{"compound": "PtRhCu2", "space_group": "#160", "method": "SevenNet-l3i5 (machine-learned potential)", "formation enthalpy [eV atom⁻¹]": -0.02}
{"compound": "CoNi2RhAl4", "space_group": "#74", "method": "PET-OMat-S (machine-learned potential)", "formation enthalpy [eV atom⁻¹]": -0.72}
{"compound": "CrSbCl", "space_group": "#156", "method": "DFT (LDA)", "remark": "not the ground state", "formation enthalpy [eV atom⁻¹]": -0.32}
{"compound": "InGa2As2Sb", "space_group": "P3m1", "method": "PBE+D3", "remark": "doubtful: it includes the strain energy of another functional's geometry", "formation enthalpy [eV atom⁻¹]": -0.20}
{"compound": "GaAlB2N4", "space_group": "Pmm2", "method": "rev-vdW-DF2", "formation enthalpy [eV atom⁻¹]": -0.29}
{"compound": "GeVCSn", "space_group": "#160", "method": "DFT (LDA)", "formation enthalpy [eV atom⁻¹]": 0.43}
{"compound": "Ga4Sb3Bi", "space_group": "Cc", "method": "PW91", "remark": "doubtful: it includes the strain energy of another functional's geometry", "formation enthalpy [eV atom⁻¹]": -0.09}
{"compound": "RbSbV2O7", "space_group": "P2/c", "method": "PBE+U", "formation enthalpy [eV atom⁻¹]": -2.23}
{"compound": "CdHg5S6", "space_group": "Pm", "method": "SevenNet-l3i5+D3(BJ) (machine-learned potential)", "formation enthalpy [eV atom⁻¹]": -0.29}
{"compound": "KCeTiO4", "space_group": "#129", "method": "DFT-PBEsol", "formation enthalpy [eV atom⁻¹]": -3.03}
{"compound": "KLaTi2O6", "space_group": "Amm2", "method": "DFT-PBEsol", "formation enthalpy [eV atom⁻¹]": -3.19}
{"compound": "NaMgF3", "space_group": "#63", "system": "Cmc2₁ starting structure", "method": "DFT-PBEsol", "formation enthalpy [eV atom⁻¹]": -3.21, "measured": "NaMgF3 (Pnma): formation enthalpy = -1702 kJ/mol (powder, 298 K, precipitation calorimetry)"}
{"compound": "La2BiAlO6", "space_group": "Fm-3m", "method": "DFT-r2SCAN", "formation enthalpy [eV atom⁻¹]": -2.67}
{"compound": "Hf3NbAlSi3", "space_group": "Pm", "method": "PW91", "remark": "doubtful: it includes the strain energy of another functional's geometry", "formation enthalpy [eV atom⁻¹]": -0.66}
{"compound": "Eu4IrTl", "space_group": "#216", "method": "PBE+U", "formation enthalpy [eV atom⁻¹]": -0.31}
{"compound": "ZrTi5N6", "space_group": "#12", "method": "DFT (LDA)", "remark": "doubtful: it includes the strain energy of another functional's geometry", "formation enthalpy [eV atom⁻¹]": -2.15}